First-principles data

r2SCAN run on BeZnSn2As4 (I-4) finished: formation energy = -0.3 eV/atom
r2SCAN run on orthorhombic Pb3O4 (Pbam) finished: volume = 17 Å³/atom [lab value: Pb3O4 (P42/mbc): volume = 18.20 Å³/atom (293 K, diffraction)]
rMS-RPBEl run on rhombohedral Nb3ZrC3 (R3m), (11-20) slab, 7.9 Å thick film finished: work function = 3.1 eV
rVV10 run on monoclinic Pt3VS4Se4 (Pm) finished: formation energy = -0.5 eV/atom